Within DFT (PBEsol), NiCu8Al3 (I-4m2) is found to have a mean atomic volume of 12 A^3/atom. NaCl-type strontium telluride was studied in PBE+D3, where its mean atomic volume equals 37 A^3/atom. Ba2NbSnO6 (P4/mmm) was studied in DFT (PBEsol), where its mean atomic volume equals 14 A^3/atom. SnGe3O8 (C2/m) was studied in rigid-ion Morse (force field), where its mean atomic volume equals 10 A^3/atom. InBAl2N4 (Pmm2) was studied in PET-OMAD-S (machine-learned potential), where its mean atomic volume equals 11 A^3/atom. Within GFN1-xTB (tight binding), rock-salt AlAs (Fm-3m) is found to have a mean atomic volume of 17 A^3/atom. Experiment gives AlAs (F-43m) a volume of 22.67 Å³/atom (diffraction). Li3Ge (Fm-3m) was studied in DFT (r2SCAN), where its mean atomic volume equals 15 A^3/atom. LiAgGa2Si2 (P-3m1) was studied in DFT (PBE), where its mean atomic volume equals 18 A^3/atom.